Computed values

A (10-13)-oriented surface of alpha-Hf was studied in r²SCAN, where its work function φ equals 3.48 eV. When Hf (P63/mmc) is measured, the work function is 3.65 eV.
Within r²SCAN, Y15GaGe16O56 [Cm] (remark: without LO-TO splitting) is found to have a highest optical phonon frequency at Γ of 799 cm^-1.
CaGeO3 [Cmcm] was studied in r²SCAN, where its cell volume per atom equals 10.4 Å3/atom. When CaGeO3 (Pnma) is measured, the volume is 10.32 Å³/atom (diffraction).
Within BEEF-vdW, on RPBE's structures, the (116) surface of MnNi2 [I41/amd] is found to have a H adsorption energy (BEEF-vdW) of -0.41 eV, a N adsorption energy (BEEF-vdW) of -0.46 eV and a ΔE_H* − ΔE_N* from BEEF-vdW of 0.04 eV.
Within r2SCAN+rVV10, La2NiS [C2/m] is found to have a cell volume per atom of 25.4 Å3/atom.
Within a search for surface states (r2SCAN+rVV10), CuAu-I ordered InGaAs2 [P-4m2] (remark: may differ on a face or cut of like energy) is found to have a calculated extent of unoccupied surface states into the band gap of 0.00 eV, a calculated band gap narrowing due to occupied surface states of 0.01 eV and a calculated portion of the bandgap spanned by surface states of 0.01 eV.
Within r²SCAN, Fe15Pt40In [P1] is found to have a calculated energy band gap of 0.00 eV.
Within r2SCAN+rVV10, In3PS3 [Pmn21] is found to have a formation enthalpy of -0.59 eV per atom.
ordered CdTe0.875S0.125 [F-43m] was studied in HSE, where its calculated band gap with SOC equals 0.98 eV.
Within r2SCAN+rVV10, a (130)-oriented surface of BaYCuTe3 [Cmcm] is found to have a surface energy σ of 0.49 J m-2.
Within r2SCAN+rVV10, Au3In20NbSe32 [Cm] is found to have a ρ of 5.75 g cm⁻³, an E_compound − E_competing phases of 84 meV/atom, an E_coh per atom of 3.39 eV per atom and a DOS at the Fermi level of 0.09 per eV per atom.
Within r²SCAN, a (110)-oriented surface of monoclinic LiVO3 is found to have an ionisation energy of 8.63 eV.
NaTe [Pbcn] was studied in r2SCAN+rVV10, where its formation enthalpy equals -0.85 eV per atom. In experiments on NaTe (phase not stated), the formation enthalpy is -173.3 kJ/mol.
Mg2SiO4 [R-3] was studied in HSE, where its calculated smallest direct band-gap energy Eg,dir equals 6.11 eV, its ρ equals 2.68 g cm⁻³ and its E_compound − E_competing phases equals 22 meV/atom. Measurements on Mg2SiO4 (forsterite, Pnma) find an optical gap of 7.5 eV (single crystal, onset of absorption, possibly excitonic, band gap may be higher, optical transmission) and a density of 3.2 g/cm³ (specific gravity).
AgGaTe2 [I-42d] was studied in r2SCAN+rVV10, where its ρ equals 5.95 g cm⁻³, its E_compound − E_competing phases equals -27 meV/atom and its E_coh per atom equals 3.09 eV per atom. Experimentally, it has a density of 6.05 g/cm³ (chalcopyrite, X-ray) and a cohesive energy of 2.81 eV per atom (heat of atomization).
Within r²SCAN, CaPd4P3 [Pnma] is found to have a cell volume per atom of 17.2 Å3/atom.
CaRu2B2O [I4/mmm] was studied in r²SCAN, where its ρ equals 6.37 g cm⁻³, its E_coh per atom equals 5.93 eV per atom and its DOS at the Fermi level equals 0.37 per eV per atom.
Within the study of adsorption in BEEF-vdW (on RPBE's structures), the (010) surface of WMo [Cmmm] is found to have a standard deviation of the oxygen adsorption energy over the BEEF-vdW ensemble of 0.17 eV, a standard deviation of the nitrogen adsorption energy over the BEEF-vdW ensemble of 0.15 eV and a Bayesian error estimate (BEEF-vdW) for the difference in nitrogen and oxygen adsorption energies of 0.20 eV.
A (100)-oriented surface of SrAuSn3 [I4mm] was studied in r²SCAN, where its work function φ equals 3.78 eV.
Pr3Re2O9 [P-1] was studied in HSE (remark: 4f levels left out), where its calculated energy band gap equals 1.22 eV.
Within r²SCAN, Sr5Sn3 [I4/mcm] is found to have a net magnetic moment μ of 0.00 Bohr magnetons per atom.
CsAs3O8 [C2/c] was studied in r2SCAN+rVV10, where its formation enthalpy equals -1.51 eV per atom.
Within HSE, InS [P63/mmc] is found to have an isolated monolayer bandgap (HSE06) of 2.73 eV.
Within r²SCAN, Y3CuO6 [P-1] is found to have a calculated smallest direct band-gap energy Eg,dir of 1.32 eV.
Within HSE, FeIrSb4C6O6F26 [P1] is found to have a calculated smallest direct band-gap energy Eg,dir of 3.15 eV.
Within r²SCAN, the (10-11) surface of Zr2TiN [P63/mmc] is found to have a surface energy σ of 1.93 J m-2.
Within r2SCAN+rVV10, In5Te [Cm] is found to have a cell volume per atom of 28.2 Å3/atom.
A (110)-oriented surface of GdHfRh2 [P4/mmm] was studied in r²SCAN, where its work function φ equals 3.59 eV.
Within r²SCAN, AgCr(SO4)2 [C2/m] is found to have a cell volume per atom of 12.4 Å3/atom.
Vanadium substituting for In in ordered In0.25Al0.75N [Cm] was studied in the study of a defect (r2SCAN, against HSE06's band edges), where its defect formation energy E_f (EF at midgap, most favorable chemical potentials) equals 0.16 eV.
C6H4SBr2 [P21/c] was studied in r2SCAN+rVV10, where its modulus of rigidity (G) equals 7 GPa and its Young's modulus (Y) equals 17 GPa.
The (0001) surface of Nb2CBi2 [R-3m] was studied in the study of adsorption in BEEF-vdW (on RPBE's structures), where its standard deviation of the hydrogen adsorption energy over the BEEF-vdW ensemble equals 0.12 eV.